DFT results

## CaCrAmO4 [P-1, triclinic]
r²SCAN+U results
cell volume per atom: 12.5 Å³/atom

## C22H18N4O2 [P-1, triclinic]
r²SCAN+rVV10 results
cell volume per atom: 9.2 Å³/atom
lab value: volume 9.65 Å³/atom (100 K, diffraction)